| Formula | Symmetry | Case | experimental value | Method | Remark | Result |
|---|---|---|---|---|---|---|
| In3Ga2Al3N8 | P3m1 | neutral missing N atom (site 6 of 8), supercell of 48 atoms | - | LDA | - | calculated widest gap near the Fermi level 0.705 eV; calculated gap between filled and empty levels 0.000 eV |
| K2GeF6 | P-3 | neutral missing K atom, supercell of 27 atoms | - | HSE03 | - | calculated widest gap near the Fermi level 8.095 eV; calculated gap between filled and empty levels 0.000 eV; net spin moment of the cell 1 μB; largest spin moment on one atom 0.101 μB |
| GeSSe | Cc | - | - | PBEsol | - | calculated widest gap near the Fermi level 1.813 eV; calculated gap between filled and empty levels 1.813 eV |
| ZrPtS2Se2 | - | Cl dopant on a Se site (next to 1 Pt and 2 Zr) in a sheet, doped with 12.5% chlorine | - | PBEsol | - | calculated widest gap near the Fermi level 0.468 eV; calculated gap between filled and empty levels 0.000 eV |
| Ag2AlGaS4 | I-4 | neutral missing Ga atom, supercell of 32 atoms | - | r2SCAN | - | calculated widest gap near the Fermi level 1.842 eV; calculated gap between filled and empty levels 0.091 eV |
| β-InSe | - | S dopant on a Se site, 1/16 substitution | undoped InSe (P63/mmc): band gap 1.34 eV (12 K, photoluminescence) | LDA | - | calculated widest gap near the Fermi level 0.229 eV; calculated gap between filled and empty levels 0.229 eV |
| Al4Se3S | Cm | - | - | rev-vdW-DF2 | - | calculated widest gap near the Fermi level 1.204 eV; calculated gap between filled and empty levels 1.204 eV |
| Ge2Sc2SeTe4 | Cm | Zn substituting for Sc (next to 2 Se and 4 Te), 1 in 8 | - | PBEsol | - | calculated widest gap near the Fermi level 0.496 eV; calculated gap between filled and empty levels 0.000 eV |
| WMoO6 | P4/n | neutral antisite Mo on the W sublattice, supercell of 32 atoms | - | HSE06@PBE | - | calculated widest gap near the Fermi level 2.354 eV; calculated gap between filled and empty levels 2.354 eV |
| c-Si | - | neutral Si interstitial, supercell of 54 atoms | undoped Si (Fd-3m): band gap 1.1 eV (bulk) | HSE03 | doubtful: the step to a band edge, which was taken from another method's bands, may not hold here | calculated widest gap near the Fermi level 0.816 eV; calculated gap between filled and empty levels 0.000 eV |
| Mo4SeTe7 | P3m1 | - | - | HSE06 | - | calculated widest gap near the Fermi level 0.885 eV; calculated gap between filled and empty levels 0.885 eV |
| Ge3Si7 | Cm | Sn dopant on a Ge site (site 1 of 3), 1/9 substitution | Si0.70Ge0.30 (alloy, amorphous): optical gap 1.5 eV (film, hydrogenated (a-Si1-xGex:H)) | HSE06 | - | calculated widest gap near the Fermi level 1.017 eV; calculated gap between filled and empty levels 1.017 eV |
| Ga2TeSe | P3m1 | - | GaTe0.5Se0.5 (alloy, monoclinic, C2/m): band gap 1.8 eV (nanostructure, photoluminescence) | PBE+D3(BJ) | - | calculated widest gap near the Fermi level 0.202 eV; calculated gap between filled and empty levels 0.202 eV |
| BiSbTe3 | - | Pb dopant on a Bi site in a sheet, 1/4 substitution | - | PBEsol | - | calculated widest gap near the Fermi level 0.747 eV; calculated gap between filled and empty levels 0.000 eV |
| BC2N | Pmm2 | Se dopant on a B site, 1/8 substitution | undoped BC2N (phase not stated): band gap 2.1 eV (indirect, high-resolution EELS) | PBEsol+D3 | - | calculated widest gap near the Fermi level 0.245 eV; calculated gap between filled and empty levels 0.000 eV |
| MoSSe | P-6m2 | neutral missing S atom, supercell of 24 atoms | MoSSe (Janus 1H monolayer, P3m1): optical gap 1.75 eV (monolayer, 77 K, photoluminescence) | HSEsol | - | calculated widest gap near the Fermi level 0.442 eV; calculated gap between filled and empty levels 0.442 eV |
| Ga3AlSb2As2 | P-4m2 | Zn substituting for Ga (next to 4 As), 16.7% Zn | - | PBE+D3 | - | calculated widest gap near the Fermi level 0.377 eV; calculated gap between filled and empty levels 0.000 eV |
| Sb2SeTe2 | - | nanosheet | - | PBE | - | calculated widest gap near the Fermi level 0.899 eV; calculated gap between filled and empty levels 0.899 eV |
| CdI2-type MgI2 | P-3m1 | - | - | r2SCAN | - | calculated widest gap near the Fermi level 4.152 eV; calculated gap between filled and empty levels 4.152 eV |
| MgZnO2 | P3m1 | - | Mg0.5Zn0.5O (alloy): band gap 4.5 eV (film) | HSE06@PBE | - | calculated widest gap near the Fermi level 3.208 eV; calculated gap between filled and empty levels 3.208 eV |
| BN | - | Ge dopant on a N site in a sheet, 1/16 substitution | - | PBEsol | - | calculated widest gap near the Fermi level 2.570 eV; calculated gap between filled and empty levels 0.534 eV |
| Zr2O2TeS | P2_1 | - | - | r2SCAN | - | calculated widest gap near the Fermi level 1.954 eV; calculated gap between filled and empty levels 1.954 eV |
| Cu2CdSnTe4 | I-42m | neutral Cd vacancy, 32-atom cell | - | r2SCAN | - | calculated widest gap near the Fermi level 0.229 eV; calculated gap between filled and empty levels 0.000 eV |
| WMo3S8 | P-6m2 | - | - | GFN1-xTB (tight binding) | doubtful: it relaxed to a cell whose proportions differ from the given one's by over 8% | calculated widest gap near the Fermi level 0.674 eV; calculated gap between filled and empty levels 0.674 eV |